Calculated properties

At the HSE06@PBE level, InGaAl4N6 (Cm) ((010) biaxial strain, ε = -1%) shows a theoretical band gap of 3.6 eV. At the HSE06@PBE level, Na3SbO3 (I-43m) (at 3 GPa) shows a theoretical band gap of 4.1 eV. At the r²SCAN level, PtIrSi2 (Pmn21) (+1% biaxial strain in the (001) plane) shows a theoretical band gap of 0.0 eV. At the GGA-PBE level, CrAuO2 (R-3m) (at a pressure of 10 GPa) shows a theoretical band gap of 0.4 eV. At the PBE0@PBE level, PbSnI6 (R3) (+2.25% shear deformation between [1-100] and [0001]) shows a theoretical band gap of 1.8 eV. According to HSE06, LiAlHf2O6 (Pmm2) has a theoretical band gap of 3.8 eV. According to vdW-DF-cx, Ga3AlN2AsP (Cm) ((010)-plane biaxial strain: +1.5%, cell clamped out of plane) has a theoretical band gap of 0.0 eV. At the vdW-DF2 level, rocksalt BaSe (at a pressure of 0.5 GPa) shows a theoretical band gap of 2.5 eV. In the lab, BaSe (Fm-3m) at ambient pressure shows a band gap of 3.7 eV. At the GGA-PBEsol level, HfVO4 (P4/mmm) (on the lattice of HfZrO4) shows a theoretical band gap of 0.0 eV. According to GGA-PBEsol, ordered Sc0.5Al0.5N (R-3m) (ordering with R-3m symmetry, 12% of pairs unlike) (remark: doubtful: the gap is so narrow that the bands may be crossed or inverted) has a theoretical band gap of 0.1 eV. At the GGA-PBE level, Sr2FeOsO6 (Fm-3m) ((111) biaxial strain, ε = +3%) shows a theoretical band gap of 0.0 eV. According to GLLB-SC, spinel Sn3N4 (Fd-3m) has a theoretical band gap of 1.4 eV. Experimentally, it has a band gap of 1.6 eV (powder, soft X-ray absorption and emission spectroscopy).